Benchmark for Na6PbO5 (I4mm)

Lattice constant c. Measurements give 5.545 Å (diffraction). Calculations give 5.635 Å with PBE.

Lattice constant a. Measurements give 7.707 Å (diffraction). Calculations give 7.824 Å with PBE.

Volume. Measurements give 13.72 Å³/atom (diffraction). Calculations give 14.07 Å³/atom with WC, 13.68 Å³/atom with r2SCAN, 14.34 Å³/atom with MACE-MPA-0 (machine-learned potential), 14.31 Å³/atom with PBE, 13.69 Å³/atom with HSE06 and 13.39 Å³/atom with PET-OMAD-S+D3(BJ) (machine-learned potential).